Computed values

crystal & space group & lab value & functional & volume per atom [Å^3/atom] \\
\hline
MgTa2N4 & Cmcm & - & r2SCAN+rVV10 & 11.0 \\
Hf4BN2 & C2/m & - & r2SCAN meta-GGA & 14.0 \\
C14 Ti₂Ni₃Si & - & - & r2SCAN meta-GGA & 12.4 \\
Ba24Si7O36(PO4) & I-4m2 & - & r2SCAN0 & 16.5 \\
Ba2Cu2S3 & C2/m & - & r2SCAN+rVV10 & 25.4 \\
BiScTe₃ & R3m, #160 & - & r2SCAN meta-GGA & 33.4 \\
Th2Al3Si & Pmm2 & - & r2SCAN meta-GGA & 22.6 \\
HfNbGaC & P6₃mc, #186 & - & r2SCAN meta-GGA & 15.2 \\
AgTaO₃ & R3̄c, #167 & AgTaO3 (R3c): volume = 12.10 Å³/atom (diffraction) & r2SCAN meta-GGA & 12.1 \\
Ti₅Co₆Cu & Immm, #71 & - & r2SCAN meta-GGA & 12.8 \\
Dy₃ZrN₄ & Cmmm, #65 & - & r2SCAN+rVV10 & 13.7 \\
SnGeO4 & Cmmm & - & r2SCAN meta-GGA & 10.7 \\
LuZnGaO₄ & C2/m, #12 & - & r2SCAN meta-GGA & 11.9 \\
SiAs4Se8 & P-4 & - & r2SCAN+rVV10 & 27.6 \\
Mg₃SeS₂ & Cc, #9 & - & r2SCAN+rVV10 & 23.6 \\
Mg₁₅Si & P6̄m2, #187 & - & r2SCAN meta-GGA & 21.8 \\
ZrNi4Ge2 & P42/mnm & - & r2SCAN meta-GGA & 13.2 \\
Hf₄RhCu & Cmmm, #65 & - & r2SCAN+rVV10 & 18.3 \\
ScNbO₄ & C2/m, #12 & - & HSE06 hybrid DFT & 13.6 \\
Mg2Pd5Bi & Pbam & - & r2SCAN meta-GGA & 16.5 \\
Ba2In2Bi3 & C2/m & - & r2SCAN+rVV10 & 37.4 \\
Nb₂NiP & P2₁/m, #11 & - & r2SCAN meta-GGA & 14.4 \\
Ag₄Zn₇In₄SbTe₁₆ & I4̄, #82 & - & HSEsol & 31.2 \\
Bi₄As₂Se₃ & P3̄m1, #164 & - & r2SCAN+D4 & 28.2 \\